First-principles data

DFT (r2SCAN) run on hexagonal intermetallic Ni₇Cu₂ [P6̄2m] (remark: doubtful; without LO-TO splitting) finished: maximum zone-center phonon frequency (no LO-TO splitting) = 290 1/cm
BLYP run on orthorhombic lithium rhodium oxide Li₂RhO₃ [Immm], on the lattice of Li2TaO3 finished: average DOS within approximately ±0.2 eV of the Fermi level = 0.655 states/eV per atom
rVV10 run on monoclinic C₂H₆Hg₂O₆Se₂ [C2/c], at 6 GPa finished: orientationally averaged effective hole mass (harmonic average) = 1.559 m_e
r2SCAN+D3(BJ) run on monoclinic C₅H₄N₂O₂ [P2₁/m], at 2 GPa (remark: doubtful) finished: conduction-band effective mass = 2.82 m_e
r2SCAN+D3(BJ) run on monoclinic Hf2 Pt1 S4 Se2 [Cm] (remark: doubtful: it includes the strain energy of another functional's geometry) finished: formation enthalpy = -1.28 eV atom⁻¹
r2SCAN+D3(BJ) run on monoclinic In1 K1 P2 S7 [C2], at 2 GPa finished: V/N = 22.9 Å³ per atom; vs lab value: In1 K1 P2 S7 (C2) at ambient pressure: volume = 24.74 Å³/atom (diffraction)
hybrid DFT (HSE06) run on tetragonal silver yttrium fluoride AgYF₄ [P4/mmm], on the lattice of AgSbF4 finished: conduction-band effective mass = 0.59 m_e
DFT-PBEsol run on Li2MgI4 [P-1] finished: formation enthalpy = -1.32 eV atom⁻¹
HSE06+D3(BJ) run on monoclinic As1 Se2 [C2/m], at 2 GPa finished: calculated bandgap energy = 1.02 eV
DFT-PBEsol run on Al5As4Sb [I-4] finished: C33 = 101.5 GPa, C44 = 47.62 GPa, Voigt-Reuss-Hill Poisson ratio ν_VRH = 0.271, empirical-model Hv = 5.556 GPa, longitudinal sound velocity vl (polycrystalline) = 5.523 km/s, vt (polycrystal) = 3.097 km/s
TM run on trigonal As4 Ga8 N3 Sb1 [P3m1] (remark: doubtful: it includes the strain energy of another functional's geometry) finished: formation enthalpy = -0.02 eV atom⁻¹
SevenNet-0 (machine-learned potential) run on tetragonal barium gold silicide BaAu₃Si [P4/nmm] finished: formation enthalpy = -0.61 eV atom⁻¹
DFT-PBEsol run on rhombohedral C1 Ga1 O1 Y1 [R3̄m], on the lattice of YAlCO finished: calculated smallest valence-to-conduction band gap at the same k-point = 1.675 eV
SOGGA run on Hf3FeIr2 [P4/mmm] (remark: doubtful) finished: net magnetization = 0.13 μ_B/atom
hybrid DFT (HSE06) run on Sr2MgH6 [P-3m1], +1% uniaxial strain along [11-20] finished: calculated smallest valence-to-conduction band gap at the same k-point = 4.087 eV, strain-induced change in total energy = 0.290 meV atom⁻¹, uniaxial tensile stress (negative in compression) = 0.877 GPa
PET-OMat-S (machine-learned potential) run on tetragonal Li1 Na2 P1 Se4 [I4̄] finished: C44 = 12.16 GPa, Voigt-Reuss-Hill Poisson ratio ν_VRH = 0.343, longitudinal sound velocity vl (polycrystalline) = 3.185 km/s, vt (polycrystal) = 1.559 km/s, θD^el = 177.3 K
DFT-PBEsol run on tetragonal bismuth ruthenium iron oxide Bi₂RuFeO₆ [P4/mmm], at 10 GPa finished: V/N = 11.3 Å³ per atom
HLE17 run on tetragonal intermetallic Ti₂Cu₃ [P4/nmm], +2.4% biaxial strain in the (001) plane finished: net magnetization = 0.17 μ_B/atom
rSCAN run on ordered In₀.₇₅Ga₀.₂₅Te, nanosheet, +0.75% uniaxial strain along a shortest lattice vector (remark: doubtful) finished: electron affinity = 4.12 eV
DFT (r2SCAN) run on cubic intermetallic ZrOsCoGa [F4̄3m] finished: incompressibility = 208 GPa
PET-MAD-S 1.6 (machine-learned potential) run on BeAu2F4 [I-42m] finished: formation enthalpy = -1.73 eV atom⁻¹
PET-OMat-S+D3(BJ) (machine-learned potential) run on Hg3ZnS2Se2 [Cmm2], -3% uniaxial strain along [100] finished: V/N = 25.6 Å³ per atom
PET-OMat-S (machine-learned potential) run on BaMg2Ag3 [P4/mmm] finished: lowest zone-center optical phonon frequency (negative if imaginary) = 52.92 1/cm
hybrid DFT (HSE06) run on tetragonal Cu2 O2 Pb2 S2 Zn1 [I4/mmm] finished: formation enthalpy = -0.72 eV atom⁻¹